Calculated properties

Q: What does DFT-PBEsol give for a v_B (q = 0) center in tantalum iron boride Ta₂Fe₆B in Fm3̄m (36-atom supercell)?
A: The electronic density of states near the Fermi level (within about 0.4 eV) is 1.192 states/eV per atom, the electron spin polarization in an energy window around E_F is -19.48 % and the largest local spin magnetic moment μ_spin is 1.085 Bohr magnetons.

Q: What does hybrid DFT (HSE06) give for a Cu_Pt (q = 0) center (next to 4 Hf and 8 Pt) in Hf-Pt-Cu compound HfPt₆Cu in P4/mmm (32-atom cell, μ_i = μ_i(pure element)) (remark: doubtful: it includes the strain energy of another functional's geometry)?
A: The E_form is 0.58 eV.

Task: estimate the DFT (r2SCAN) result for the copper mercury indium sulfide CuHg₂InS₄ in Pmn2₁.
Answer: lattice parameter a 8.021 Å, lattice parameter b 7.059 Å and unit-cell edge length c 6.650 Å

Q: What does WC give for a Re_Y center in yttrium bismuth oxide Y₂BiO₂ in I4/mmm (1 out of 10)?
A: The electronic density of states near the Fermi level (within about 0.4 eV) is 0.263 states/eV per atom, the electron spin polarization in an energy window around E_F is -13.62 %, the total magnetic moment per cell is 0.787 Bohr magnetons and the largest local spin magnetic moment μ_spin is 0.626 Bohr magnetons.

Q: What does WC give for Si2CGe in Pmc21?
A: The electronic density of states near the Fermi level (within about 0.4 eV) is 0.097 states/eV per atom.

Task: estimate the hybrid DFT (HSE06) result for yavapaiite-type BaHfP₂O₈.
Answer: average distance d_avg from P to the 4 nearest atoms 1.529 Å

Task: estimate the DFT (r2SCAN) result for NbMoSe4 in C2/m.
Answer: electronic density of states near the Fermi level (within about 0.4 eV) 0.513 states/eV per atom

Task: estimate the r2SCAN+SOC result for Ti₂InN MAX phase(101̄0) (thickness t = 7.9 Å).
Answer: work function φ 3.72 eV

Q: What does DFT (r2SCAN) give for a v_Nb (q = 0) center in hafnium niobium nitride Hf₄NbN₄ in I4/m (36-atom cell, μ_i = μ_i(pure element))?
A: The E_form is 1.80 eV.

Task: estimate the hybrid DFT (HSE06) result for Ag₂CdGeSTe₃ in Cm.
Answer: average volume per atom 29.8 Å^3/atom

Task: estimate the rev-vdW-DF2 result for the hafnium platinum germanide HfPtGe in P31m (remark: doubtful: the cell's symmetry or starting geometry may have kept it from a lower structure).
Answer: electronic density of states near the Fermi level (within about 0.4 eV) 0.391 states/eV per atom

Q: What does PET-MAD-S 1.6 (machine-learned potential) give for ScAs in Cmcm?
A: The average volume per atom is 21.0 Å^3/atom.
As measured, ScAs (Fm-3m) has a volume of 20.39 Å³/atom (diffraction).

Q: What does RPA@r2SCAN give for TiSiGe in Pm?
A: The formation energy referenced to the Cmcm phases of TiSi₂ and TiGe₂ is 14.75 meV atom⁻¹.

Task: estimate the hybrid DFT (HSE06) result for the (010) surface of Zn4SSe3 in Cm (9.8 Å film).
Answer: mean NN distance 2.369 Å, film thickness measured between the outermost atomic centers 8.366 Å and min. internuclear distance 2.269 Å

Task: estimate the hybrid DFT (HSE06) result for In₂GaP₂Sb(100) in I4̄m2 (thickness t = 8.4 Å).
Answer: ionization potential 4.89 eV

Task: estimate the DFT (LDA) result for a neutral H interstitial in TaWMo2N4 in P-3m1 (32-atom cell, from the pure elements) (remark: doubtful: it includes the strain energy of another functional's geometry).
Answer: E_form 1.16 eV

Q: What does DFT (r2SCAN) give for HfZrNbN2 in R3m?
A: The ΔH_f is -1.48 eV per atom.

Q: What does r2SCAN+rVV10 give for a (101̄0)-oriented surface of V-Ni compound VNi₃ in P6₃/mmc (thickness t = 8.5 Å)?
A: The computed band gap is 0.00 eV.

Q: What does hybrid DFT (HSE06) give for a thin film exposing the (110) face of strontium iron nitride SrFeN₂ (around 9 Å in thickness, indices relative to the ordered structure's axes, outermost N exchanged for P)?
A: The computed band gap is 0.00 eV.

Task: estimate the SCAN+rVV10 result for the barium calcium arsenide Ba₅CaAs₆ in Amm2 (remark: doubtful: it includes the strain energy of another functional's geometry).
Answer: ΔH_f -1.24 eV per atom

Task: estimate the hybrid DFT (HSE06) result for ordered InAs₀.₆Sb₀.₄(001) in C2/m (thickness t = 13.1 Å).
Answer: work function φ 4.46 eV

Task: estimate the DFT (r2SCAN) result for Ga2VPO8 in P-4.
Answer: average volume per atom 16.6 Å^3/atom

Q: What does DFT (r2SCAN) give for a (101̄0)-oriented surface of La-Pt-Zn-Al compound LaPt₄Zn₂Al in R3̄m (thickness t = 6.2 Å)?
A: The electronic density of states near the Fermi level (within about 0.2 eV) is 0.406 states/eV per atom.

Q: What does DFT-PBEsol give for a N_O center (site 3 of 4) in lanthanum iron oxide La₃FeO₆ in Cmc2₁ (8.33% N-doped)?
A: The lattice parameter a is 9.356 Å, the lattice parameter b is 11.70 Å, the unit-cell edge length c is 5.650 Å, the average distance from the impurity site to its closest neighbour is 1.735 Å and the per-atom volume change ΔV/V_0 is 0.285 %.

Task: estimate the PET-OMat-S (machine-learned potential) result for the cesium nickel sulfide Cs₂Ni₃S₄ in Fmmm.
Answer: average volume per atom 25.0 Å^3/atom

Task: estimate the r2SCAN+rVV10 result for a two-dimensional crystal of titanium chloride TiCl₂ in R3m (3L).
Answer: cleavage energy 0.29 J m-2

Task: estimate the HSEsol result for a (101̄0)-oriented surface of yttrium aluminum antimonide Y₆AlSb₂ in P6̄2m (thickness t = 21.2 Å).
Answer: computed band gap 0.00 eV

Q: What does DFT (r2SCAN) give for a (110)-oriented surface of Hf-Ru-Rh compound Hf₂RuRh in Fm3̄m (thickness t = 9.1 Å)?
A: The specific surface energy is 1.87 J m-2.

Q: What does BLYP give for the cadmium cobalt fluoride CdCo₂F₆ in P3̄1m?
A: The largest local spin magnetic moment μ_spin is 2.672 Bohr magnetons.

Task: estimate the DFT (r2SCAN) result for a neutral Mn vacancy (next to 4 Co and 8 Ni) in Mn2CoNi5 in P4/mmm (32-atom cell).
Answer: electronic density of states near the Fermi level (within about 0.4 eV) 0.694 states/eV per atom, electron spin polarization in an energy window around E_F -45.43 %, total magnetic moment per cell 46.14 Bohr magnetons and largest local spin magnetic moment μ_spin 3.703 Bohr magnetons

Task: estimate the r2SCAN+SOC result for the (11-20) surface of ZrAuIn in P63mc (4.6 Å film) (remark: doubtful: it includes the strain energy of another functional's geometry).
Answer: specific surface energy 1.34 J m-2

Task: estimate the r2SCAN+SOC result for a Zr_V center in V-Mo compound VMo₄ in R3̄m (1 out of 7) (remark: doubtful: it includes the strain energy of another functional's geometry).
Answer: substitution energy E_sub 0.59 eV